r²SCAN0 run on CsKNaP [No. 164] finished: computed Eg (direct) = 1.891 eV
LDA+U run on NiSeTe [P213], at 7.5 GPa finished: mean atomic volume = 16.6 Å^3/atom
SevenNet-l3i5 (machine-learned potential) run on Sc3IrO6 [No. 148] (remark: without LO-TO splitting) finished: highest phonon wavenumber at q = 0 (without LO–TO splitting) = 613 cm^-1
PET-OMat-S (machine-learned potential) run on Ta2Rh3 [I4/mmm] finished: mean atomic volume = 16.0 Å^3/atom
DFT (PBEsol) run on K2NiF4-type Sr2TiO4 finished: mean atomic volume = 13.4 Å^3/atom; vs lab value: volume = 13.58 Å³/atom (diffraction)
GW (G0W0@r²SCAN) run on Sc3GaAl4N8 [Cm], -2% biaxial strain in the (010) plane finished: computed energy gap = 4.49 eV
DFT (PBEsol) run on inverse perovskite Sr3GeO [No. 62], +1.5% biaxial strain in the (001) plane, other dimensions held finished: harmonic average of the effective mass of holes over crystal directions = 0.163 m₀, ΔE vs. the undeformed cell = 3.615 meV atom⁻¹, mean in-plane stress σ∥ (positive = tensile) = 1.562 GPa
SCAN run on AlNi2Cu5 [C2/m] (remark: doubtful: it includes the strain energy of another functional's geometry) finished: formation energy per atom = -0.15 eV/atom
DFT-LDA run on Ga7AlTeSe7 [No. 156] finished: harmonic average of the effective mass of holes over crystal directions = 0.267 m₀
DFT (r2SCAN) run on Ni3Co4Al [No. 123], on the lattice of Ti3Co4Al finished: average nearest-neighbor distance ⟨dNN⟩ = 2.541 Å, mean distance between the nickel site and the 8 closest atoms = 2.546 Å
r²SCAN+D3(BJ) run on Hf2SSe3 [No. 42] finished: mean atomic volume = 19.6 Å^3/atom
DFT (PBEsol) run on Ca2LaIn9 [No. 139], I4/mmm order with 67% unlike pairs finished: computed energy gap = 0.00 eV
hybrid DFT (HSE06) run on Mg3Cd2ZnTe6 [No. 115], +1.5% uniaxial strain along [001], other dimensions held finished: computed energy gap = 2.27 eV
DFT (PBEsol) run on KAgHgS2 [No. 12], +3% biaxial strain in the (010) plane finished: electron effective mass m* = 0.16 m₀
MS-B86bl run on Hf3RuC2N2 [R-3m], on the lattice of Hf3TaC2N2 finished: computed energy gap = 0.00 eV
MACE-MPA-0 (machine-learned potential) run on Li7Ag2 [No. 162] finished: mean atomic volume = 17.8 Å^3/atom
DFT (PBEsol) run on Al6N3As2Sb [No. 8] finished: mean atomic volume = 16.3 Å^3/atom
TM run on Ca2Ir4ZnGa3 [No. 115] (remark: doubtful: the cell isn't fully relaxed) finished: DOS near EF (about ±0.2 eV) = 0.349 states/eV per atom
GAM run on L12 Mn3Ge [No. 221], -0.8% biaxial strain in the (111) plane finished: mean atomic volume = 14.6 Å^3/atom
DFT (PBEsol) run on CdHg3S4 [P-43m], +3% biaxial strain in the (110) plane, other dimensions held finished: ΔE vs. the undeformed cell = 17.37 meV atom⁻¹, mean in-plane stress σ∥ (positive = tensile) = 3.557 GPa
DFT (PBEsol) run on MgAgAs-type ErNiSb, +2% biaxial strain in the (110) plane, other dimensions held finished: average nearest-neighbor distance ⟨dNN⟩ = 2.726 Å, minimum distance from Er to its nearest neighbors = 2.736 Å, longest center-to-vertex distance in the Er coordination polyhedron = 2.751 Å
DFT (r2SCAN) run on MgNiGa [No. 107] finished: formation energy per atom = -0.27 eV/atom
DFT (PBEsol) run on Ga4Al3As7 [No. 5], C2 order with 62% unlike pairs finished: wavenumber of the lowest-lying optical phonon at the Brillouin zone centre (negative if imaginary) = 73.16 cm^-1
DFT (PBEsol) run on C24H56BiI9N4 [No. 2], -1.5% uniaxial strain along [010] finished: ΔE vs. the undeformed cell = 0.028 meV atom⁻¹, uniaxial stress (+ tensile, − compressive) = -0.113 GPa
DFT (PBEsol) run on YAg2Pb2 [I4/mmm] finished: bulk modulus = 66 GPa
PET-MAD-S 1.6+D3(BJ) (machine-learned potential) run on C6H5N3OS [No. 4], at 2 GPa finished: mean atomic volume = 9.2 Å^3/atom; vs lab value: C6H5N3OS (P21) at ambient pressure: volume = 10.86 Å³/atom (diffraction)
SevenNet-0 (machine-learned potential) run on PbZnTe2 [No. 166], at 1 GPa finished: mean atomic volume = 28.7 Å^3/atom
MACE-MPA-0 (machine-learned potential) run on YLuIn2Al4 [No. 123] finished: mean atomic volume = 20.8 Å^3/atom
PET-OMat-S (machine-learned potential) run on Ag3P11 [No. 8], -1.5% biaxial strain in the (001) plane finished: ΔE vs. the undeformed cell = 2.833 meV atom⁻¹, mean in-plane stress σ∥ (positive = tensile) = -1.458 GPa
DFT (PBEsol) run on MnIr2Al4 [No. 166] (remark: doubtful) finished: E_MCA (positive: easy axis, negative: easy plane) = -0.217 meV atom⁻¹, magnetocrystalline anisotropy constant K (K > 0 for an easy axis) = -2.368 MJ/m³
optPBE-vdW run on BaFeSeO6 [No. 5], spins up-up-down-down finished: magnetic moment = 0.00 μ_B/atom
MACE-MPA-0 (machine-learned potential) run on Co2Pd5Cu [No. 139] finished: wavenumber of the lowest-lying optical phonon at the Brillouin zone centre (negative if imaginary) = 41.99 cm^-1